Computed values

| Compound | Space group | Case | expt. | Method | Result |
|---|---|---|---|---|---|
| 3C-GaP | - | - | volume 20.24 Å³/atom (diffraction) | PET-OMat-S+D3(BJ) (machine-learned potential) | volume 20.2 A^3/atom |
| PFeO3 | P4mm | at 5 GPa | - | PBEsol | calculated electronic band gap 0.00 eV |